Simulation summary

maldonite (Au2Bi), V_Bi^0, simulation box of 24 atoms / DFT (PBE) / average displacement of first-nearest-neighbor atoms away from the defect site: -0.051 Å / greatest distance moved by any host atom: 0.118 Å
In6Se3Te2S, 2D sheet / HSE06@PBE (remark: doubtful) / electron affinity χ: 3.79 eV
PbBr2 (space group P42/mnm), (100) surface, 17.6 Å film / HSE06@PBE (remark: doubtful: the step to a band edge, which was taken from another method's bands, may not hold here) / calculated band gap: 3.32 eV [measured: bulk PbBr2 (Pnma): band gap = 4.1 eV (8 K, two-photon excitation spectroscopy)]
WTi3Se5TeS2 (space group No. 156) / rVV10 / formation energy: -0.85 eV atom⁻¹
beryllium zinc cadmium oxide (Be2ZnCdO4) (space group No. 6) / DFT (PBEsol) / electron effective mass m*: 0.31 m_0
GeSi3O8 (space group Immm), (010) surface, 9.1 Å film / DFT (PBE) / avg. NN distance rNN: 1.761 Å / film thickness measured between the outermost atomic centers: 8.462 Å / shortest interatomic distance d_min: 1.688 Å
intermetallic Fe5Ni(1 0 0) surface (space group No. 65), 4.0 Å thick film / DFT (PBE) / electronic density of states near the Fermi level (within about 0.2 eV): 0.899 states/eV per atom / electron spin polarization in an energy window around EF: -66.44 % / largest local spin magnetic moment μ_spin: 2.787 μ_B
Ga2Te2ClI (space group No. 10) / HSE06@PBE / calculated band gap: 2.30 eV
hafnium titanium oxide (HfTiO4) (space group No. 31), (1 0 0)-oriented surface, 3.9 Å thick film / PBEsol+U (remark: doubtful: it includes the strain energy of another functional's geometry) / surface energy γ: 0.56 J/m2
As2Se3 (space group No. 14), 2D sheet, 1-layer-thick film / DFT (LDA) (remark: doubtful: it includes the strain energy of another functional's geometry) / formation energy: 0.03 eV atom⁻¹
LuAu3Al7 (space group R-3c), Cd substituting for Au, 1 in 12 / PET-OMat-S (machine-learned potential) / ΔE_sub: 2.14 eV
Janus SnSSe (space group No. 156), 2D sheet, 1-layer-thick film / HSE06@PBE (remark: doubtful) / electron affinity χ: 5.13 eV
intermetallic AgPd6AuSn4 (space group No. 164), V_Sn^0 (next to 3 Ag and 8 Pd), simulation box of 36 atoms / DFT (PBE) / electronic density of states near the Fermi level (within about 0.4 eV): 0.427 states/eV per atom
Bi4SeS (space group No. 164) / vdW-DF2 / electronic density of states near the Fermi level (within about 0.4 eV): 0.434 states/eV per atom
iron nickel boride (FeNiB2) (space group No. 38), (0 1 0)-oriented surface, 7.1 Å thick film / DFT (PBEsol) / surface energy γ: 3.33 J/m2
Al8Te4SeS3, V_Al^0 (site 3 of 4) in a sheet, simulation box of 32 atoms / DFT (PBEsol) (remark: doubtful) / calculated widest DOS gap near the Fermi level EF: 0.467 eV